Calculated properties

Q: What does GGA-PBE give for Cu in Fm-3m?
A: The lattice constant a is 3.635 Å, the density is 8.790 g/cm³ and the mean distance to the nearest neighbour is 2.570 Å.
In the lab, it shows a = 3.61 Å (fcc, 298 K) and a density of 8960 kg/m³ (at STP).

Q: What does GGA-PBEsol give for Mo4W in No. 69 (shear strain of +5.4% between the [001] and [010] directions)?
A: The density of states within about 0.2 eV of the Fermi level is 0.615 states/eV per atom, the energy relative to the unstrained cell is 21.73 meV/atom and the shear stress is 8.336 GPa.

Task: estimate the GFN1-xTB (tight binding) result for GeSi5N8 in No. 166 (at 6 gigapascals).
Answer: volume 9.0 Å³/atom

Task: estimate the GGA-PBEsol result for ZnCuO2 in P4/mmm.
Answer: mean distance to the nearest neighbour 2.107 Å, lattice constant a 2.989 Å, lattice constant c 4.214 Å and mean distance from the Cu site to its 6 nearest neighbours 2.111 Å

Q: What does Tersoff (force field) give for GeSi5 in No. 156 ((0001) biaxial strain, ε = +1.5%)?
A: The volume is 20.9 Å³/atom.

Task: estimate the PET-OMat-S (machine-learned potential) result for Nb2InAsS4 in No. 164 (remark: without LO-TO splitting).
Answer: highest zone-center phonon 419 cm-1

Q: What does BLYP give for Ni2PdPtSi4 in No. 6?
A: The formation energy is -0.33 eV/atom.

Task: estimate the r²SCAN result for Al3As2Sb in P3m1.
Answer: elastic constant C13 33.83 GPa, elastic constant C33 138.6 GPa, elastic constant C44 34.91 GPa, Poisson's ratio (Hill average) 0.254, Vickers hardness (empirical estimate) 6.006 GPa and longitudinal speed of sound in a polycrystal 5.559 km/s

Q: What does WC give for LiPt4Au2Cd in Pmmm?
A: The density of states within about 0.2 eV of the Fermi level is 0.496 states/eV per atom.

Task: estimate the CHGNet 0.3.0 (machine-learned potential) result for MnMgOS in No. 8 (uniaxial strain ∥ [100]: +3.6%, transverse dimensions constant).
Answer: energy relative to the unstrained cell 5.332 meV/atom and uniaxial stress, positive in tension 3.092 GPa

Task: estimate the r²SCAN result for kagome iron germanide.
Answer: density of states within about 0.2 eV of the Fermi level 0.542 states/eV per atom, spin polarisation near the Fermi level -1.31 % and largest spin moment on one atom 2.306 μB
Measurements on it find an ordered moment of 1.6 μB (single crystal, for Fe, 4.2 K, single-crystal neutron diffraction).

Q: What does PET-OMat-S (machine-learned potential) give for WSiC2 in P3m1 (-0.5% biaxial strain in the (0001) plane)?
A: The energy relative to the unstrained cell is 0.702 meV/atom and the mean in-plane stress, positive in tension is -1.949 GPa.

Task: estimate the PET-OMAD-S (machine-learned potential) result for Bi6SrBa in No. 123.
Answer: bulk modulus 46 GPa

Task: estimate the GGA-PBE result for gallium(III) phosphide in No. 166 ((10-10) biaxial strain, ε = -0.8%) (remark: doubtful).
Answer: electron effective mass 0.28 m_e
In experiments on unstrained GaP (F-43m), the electron mass is 0.35 m_e (298 K).

Q: What does PBE+D3(BJ) give for Mo2Ta2S5Se3 in No. 6 (remark: doubtful)?
A: The density of states within about 0.4 eV of the Fermi level is 0.461 states/eV per atom.

Task: estimate the HSE06@PBE result for Cd3HgTe4 in Pm (+1.5% uniaxial strain along [010]).
Answer: calculated band gap 0.83 eV
When Cd0.75Hg0.25Te (alloy, F-43m) is measured, the optical gap is 1.03 eV (film, electrodeposited, annealed at 300 C, optical absorption).

Q: What does r2SCAN0 give for Na2VO3 in Cmc21 (on the lattice of Na2SiO3)?
A: The magnetic moment is 0.17 μB/atom.

Q: What does r²SCAN give for RuNi7 in No. 225?
A: The spin polarisation near the Fermi level is -65.95 % and the largest spin moment on one atom is 1.470 μB.

Task: estimate the PBE0@PBE result for SiZrO4 in No. 166.
Answer: calculated band gap 4.03 eV
Experimentally, SiZrO4 (phase not stated) has a band gap of 6.5 eV.

Q: What does rVV10 give for CrPtS4 in P2/m (remark: without LO-TO splitting)?
A: The highest zone-center phonon is 317 cm-1.

Task: estimate the r2SCAN+D3(BJ)-ATM result for AlGa2PAs2 in No. 156.
Answer: elastic constant C13 37.76 GPa, elastic constant C33 165.9 GPa and elastic constant C44 43.94 GPa

Q: What does r²SCAN give for NbTiCN in No. 160?
A: The formation energy is -1.27 eV/atom.

Q: What does GGA-PBE give for La3YO6 in P3m1 (-3% uniaxial strain along [1-100], other dimensions held)?
A: The calculated band gap is 3.87 eV.

Q: What does PET-OMat-S (machine-learned potential) give for Ga4InP3As2 in No. 160?
A: The formation energy is -0.33 eV/atom.